Computed values

LaNSc2 (space group R-3m) / PBEsol / mean atomic volume: 19.9 Å^3/atom
Al3As4Ga (space group P2/m) / GFN1-xTB (tight binding) (remark: doubtful: it relaxed to a cell whose proportions differ from the given one's by over 8%) / mean atomic volume: 17.4 Å^3/atom
Pt2ScZn3 (space group P6/mmm), -0.5% equibiaxial strain in (0001) / N12 / mean atomic volume: 15.9 Å^3/atom
BeCd3SeTe3 (space group Cm) / PBEsol / mean atomic volume: 29.3 Å^3/atom
Cd4MgS2Te3 (space group R3m) / PET-MAD-S 1.6 (machine-learned potential) / mean atomic volume: 30.6 Å^3/atom
Cd4HgSeTe4 (space group R3m), -0.75% equibiaxial strain in (0001) / LDA / mean atomic volume: 32.1 Å^3/atom
CaTe (space group P63/mmc) / LDA+SOC / mean atomic volume: 30.4 Å^3/atom; vs lab value: CaTe (Fm-3m): volume 31.93 Å³/atom (diffraction)
GeHfO7SiSn (space group P1), -3.6% strain applied along the [001] axis / rev-vdW-DF2 / mean atomic volume: 13.1 Å^3/atom
Pt5Y (space group F-43m) / BLYP / mean atomic volume: 18.8 Å^3/atom
yttrium monochloride (YCl) (space group C2/m) / r²SCAN+D3(BJ) / mean atomic volume: 28.1 Å^3/atom
K4Cu4SeS3 (space group Imm2) / PET-MAD-S 1.6 (machine-learned potential) / mean atomic volume: 22.3 Å^3/atom
HfNbP2 (space group R3m) / optB88-vdW / mean atomic volume: 17.3 Å^3/atom
AuBaIn3 (space group I4mm), -1% equibiaxial strain in (110) / PBEsol / mean atomic volume: 26.8 Å^3/atom
Li2S (space group Pnma), -0.5% biaxial strain in the (100) plane / PBEsol / mean atomic volume: 13.9 Å^3/atom; vs lab value: unstrained Li2S (Fm-3m): volume 15.62 Å³/atom (diffraction)
AuPd4 (space group Immm), +1.5% equibiaxial strain in (010) / EAM (force field) / mean atomic volume: 15.3 Å^3/atom
Ti2CuAl3 (space group P2/m) / EAM (force field) (remark: doubtful: it relaxed to a cell whose proportions differ from the given one's by over 8%) / mean atomic volume: 16.3 Å^3/atom